LDA predicts that α-Ti (P63/mmc) has an electronic DOS in a window of about ±0.2 eV centered on the Fermi energy of 1.063 states/eV per atom and a mean magnitude of the group velocity on the Fermi surface of 2.739 10⁵ m/s.
B3LYP gives Cs2KLa3S6 (C2/m) a theoretical E_g of 3.90 eV.
PET-OMAD-S (machine-learned potential) gives Al2PSb (P-4m2, No. 115) ([001] axis strained uniaxially by +1.5%) an average volume per atom of 24.5 Å3/atom.
PET-OMAD-S (machine-learned potential) gives B2 CoAl (Pm-3m, No. 221) (at 9 gigapascals) a G_VRH of 132.6 GPa, a VRH Young's modulus of 331.2 GPa, an elastic modulus C11 of 344.0 GPa, an elastic modulus C12 of 158.2 GPa, an elastic modulus C44 of 168.2 GPa and a Poisson's ratio (Voigt–Reuss–Hill average) of 0.249. Experimentally, CoAl (B2, Pm-3m) at ambient pressure has a Young's modulus of 294 GPa.
PBEsol predicts that InAl2As2Sb (I-4m2, No. 119) (remark: without LO-TO splitting) has a highest-frequency Γ mode without LO–TO splitting of 351 cm-1.
PBEsol predicts that fluorite-type LaH2 (-1.5% (001) biaxial strain, out-of-plane dimension fixed) has a basal-plane ρ_e-ph at 300 K of 15.23 μΩ-cm, an e-ph resistivity at 300 K (I ∥ c) of 16.04 μΩ-cm, a λ of 0.197 and a mean free path of electrons at 300 K of 10.81 nm. As measured, unstrained LaH2 (Fm-3m) has a resistivity of 30 μΩ cm (295 K).
r2SCAN+SOC predicts that B2 LuMg has an electronic DOS in a window of about ±0.2 eV centered on the Fermi energy of 0.944 states/eV per atom and a mean magnitude of the group velocity on the Fermi surface of 4.320 10⁵ m/s.
LDA gives AlB2N2P (I-4m2, No. 119) ((001) plane strained biaxially by -1.2%) a theoretical minimum direct band gap of 1.118 eV.
PBEsol predicts that L12 HfIr3 has a minimum optical phonon frequency ω_min at the Γ point (imaginary modes negative) of 134.6 cm-1, a λ of 0.381 and a mean free path of electrons at 300 K of 9.531 nm.
PET-OMAD-S (machine-learned potential) gives CuAu-ordered InGaSb2 (P-4m2) an elastic modulus C44 of 29.86 GPa, a Poisson's ratio (Voigt–Reuss–Hill average) of 0.274, an empirically predicted hardness H_V of 3.430 GPa, a longitudinal wave speed c_L in a polycrystal of 3.596 km s⁻¹, a polycrystalline transverse sound velocity of 2.007 km s⁻¹ and a Debye characteristic temperature from elastic data of 210.6 K.
PBEsol gives Hf3ZrN4 (P-6m2, No. 187) an a-axis lattice constant of 3.137 Å, a unit-cell parameter c of 10.80 Å, a mass density of 12.31 g/cc and a mean nearest-neighbor separation of 2.254 Å.
r2SCAN gives vacancy-ordered double perovskite Rb2PtCl6 (at the lattice parameters of Cs2PtCl6) a G_VRH of 5.54 GPa, a VRH Young's modulus of 13.24 GPa, an elastic modulus C11 of 14.08 GPa, an elastic modulus C12 of 3.79 GPa and an elastic modulus C44 of 5.82 GPa.
r2SCAN gives CaZn2Sb2 (P-3m1) (at 3 GPa) a theoretical E_g of 0.22 eV. Experiment gives CaZn2Sb2 (P-3m1) at ambient pressure a band gap of 0.26 eV (polycrystal, thermal gap from the Seebeck maximum).
LDA predicts that Ti2RuAl (P4/mmm) has an enthalpy of formation of -0.52 eV/atom.
PBEsol predicts that V (Im-3m, No. 229) ([001] axis strained uniaxially by +0.5%) has a (ρλ)_ab of 3.371 10⁻¹⁶ Ω m², an out-of-plane (c-axis) ρλ product of 3.408 10⁻¹⁶ Ω m², a strain energy of 0.141 meV/atom and a uniaxial stress (tension positive) of 0.783 GPa.
PET-OMAD-S (machine-learned potential) gives Ta2Si (I4/mcm, No. 140) ((110) plane strained biaxially by +2%) an average volume per atom of 16.2 Å3/atom.
LDA predicts that fcc Ag (remark: doubtful) has an electronic DOS in a window of about ±0.2 eV centered on the Fermi energy of 0.252 states/eV per atom.
PBEsol predicts that ZrAg2Cd (Fm-3m, No. 225) (remark: without LO-TO splitting) has a highest-frequency Γ mode without LO–TO splitting of 171 cm-1.
PET-OMAD-S (machine-learned potential) gives TaSiC2 (R3m) a minimum optical phonon frequency ω_min at the Γ point (imaginary modes negative) of 137.4 cm-1.
PBEsol on HSE06 bands+SOC predicts that zinc-blende ZnSe ((111) plane strained biaxially by +1%) has an orientation-averaged electron mobility at 300 K of 768.1 cm2/V·s, an average electron mobility μ_e parallel to the strain plane at 300 K of 774.5 cm2/V·s, a mobility of electrons along the normal to the strained plane at T = 300 K of 755.5 cm2/V·s, a μ_p at 300 K (isotropic average) of 87.38 cm2/V·s, a μ_h (strain-plane average, 300 K) of 57.05 cm2/V·s and a component of the hole mobility tensor normal to the strained plane at 300 K of 148.0 cm2/V·s. In the lab, unstrained ZnSe (zincblende, F-43m) shows an electron mobility of 530 cm²/(V s) (298 K) and a hole mobility of 28 cm²/(V s) (300 K, intrinsic).
PBEsol predicts that B20 CoSi (P213) has a longitudinal wave speed c_L in a polycrystal of 7.767 km s⁻¹, a polycrystalline transverse sound velocity of 4.328 km s⁻¹ and a Debye characteristic temperature from elastic data of 654.2 K. Measurements on it find a Debye temperature of 625 K (single crystal, from elastic constants, from measured low-temperature elastic constants).
PET-MAD-S 1.6 (machine-learned potential) gives AuPd2AgSn2 (P-3m1, No. 164) an enthalpy of formation of -0.22 eV/atom.
LDA predicts that CsCl-type TiRu has an average volume per atom of 13.8 Å3/atom. As measured, it has a volume of 14.47 Å³/atom (diffraction).
PBEsol predicts that ZrVWC2 (R3m, No. 160) has a minimum optical phonon frequency ω_min at the Γ point (imaginary modes negative) of 118.8 cm-1, a basal-plane ρ_e-ph at 300 K of 21.30 μΩ-cm, an e-ph resistivity at 300 K (I ∥ c) of 21.12 μΩ-cm, a λ of 0.363 and a mean free path of electrons at 300 K of 7.679 nm.
LDA gives Sr2AsBr (R-3m) a hole conductivity effective mass (directional harmonic mean) of 0.508 m₀.
PBEsol predicts that hcp Cd ((10-10) plane strained biaxially by +1.5%) has a unit-cell parameter c of 5.567 Å, a mass density of 8.744 g/cc, a mean nearest-neighbor separation of 2.959 Å, a shortest bond length from Cd to its first coordination sphere of 2.959 Å, a longest Cd bond length in the first coordination shell of 3.281 Å and an ε_⊥ (normal to the (10-10) plane) of -0.771 %. As measured, unstrained Cd (hcp, P63/mmc) has a = 2.973, c = 5.605 Å (293 K). As measured, unstrained Cd (hexagonal, P63/mmc) has a density of 8.642 g/cm³ (293 K).
GW (G0W0 from PBE) gives KNa2CuO2 (I4mm, No. 107) a theoretical minimum direct band gap of 3.771 eV.
PBE+D3(BJ) predicts that SiC (P3m1) (+0.75% biaxial strain in the (0001) plane) has a theoretical minimum direct band gap of 2.578 eV. As measured, unstrained SiC (3C, F-43m) has a smallest direct gap of 6.0 eV (298 K).
PBEsol predicts that ScAlN2 (P-4m2, No. 115) ((001) plane strained biaxially by -0.8%) has an average volume per atom of 12.2 Å3/atom.
PBEsol predicts that Heusler TiNi2Sn has a compression modulus of 174 GPa.
PBEsol predicts that ZrSi2N3 (P-3m1, No. 164) (remark: without LO-TO splitting) has a highest-frequency Γ mode without LO–TO splitting of 697 cm-1.
PET-MAD-S 1.6 (machine-learned potential) gives HfTiN2 (R3m, No. 160) an enthalpy of formation of -1.66 eV/atom.